Calculated properties

MnLaO<sub>3</sub> (Pnma, no. 62), (001) biaxial strain, ε = +0.8% by SevenNet-l3i5 (machine-learned potential) → average volume per atom 12.9 Å³ per atom; vs lab value: unstrained MnLaO3 (Pnma): volume = 12.12 Å³/atom (diffraction)
Pb<sub>2</sub>SeTe (R-3m, no. 166) by GFN1-xTB (tight binding) → lowest optical-branch frequency at the BZ center (negative for an imaginary mode) -41.36 cm⁻¹